Computed values

Within MACE-MPA-0 (machine-learned potential), ZrRuSi in No. 189 (+4.5% uniaxial strain along [11-20]) is found to have a volume of 16 Å3/atom. Measurements on unstrained ZrRuSi (P-62m) find a volume of 15.78 Å³/atom (diffraction).
HgNiC4N4S4 in No. 82 was studied in r²SCAN, where its maximum local spin moment equals 1.616 μ_B.
Within vdW-DF, FeIr2Al4 in No. 139 (on the lattice of FeCo2Al4) is found to have a N(E) within ~0.2 eV of EF of 0.239 states/eV per atom and a maximum local spin moment of 0.000 μ_B.
Within r²SCAN, Zn2HgSSe2 in Cmc21 is found to have an electron band mass of 0.10 m_0.
Within WC, Cu2HgTiS4 in I-42m (+2.25% uniaxial strain along [100]) is found to have an electron band mass of 0.68 m_0.
SnGeIn4Se8 in No. 160 was studied in MACE-MPA-0 (machine-learned potential), where its enthalpy of formation equals -0.4 eV atom⁻¹.
Zr3VC2P2 in P-3m1 was studied in r²SCAN, where its N(E) within ~0.4 eV of EF equals 0.392 states/eV per atom.
Ba3Li3CdAu4 in No. 8 was studied in PBEsol, where its enthalpy of formation equals -0.5 eV atom⁻¹.
C6H22Br4N2Sn in P-1 (at 4 GPa) was studied in RS-DDH, where its calculated direct gap Eg,dir equals 6.511 eV.
Y2Co5As2 in No. 123 (on the lattice of Y2Co5P2) was studied in HSEsol, where its calculated electronic band gap equals 0.0 eV.
Sr4PdAu3 in No. 25 (-0.75% uniaxial strain along [001]) was studied in r²SCAN, where its strain energy per atom equals 0.291 meV/atom and its stress along the uniaxial loading direction (positive for tension) equals -0.389 GPa.
Within PET-OMat-S (machine-learned potential), InAlBSb3 in No. 1 (Cm order with 71% unlike pairs) is found to have a volume of 28 Å3/atom.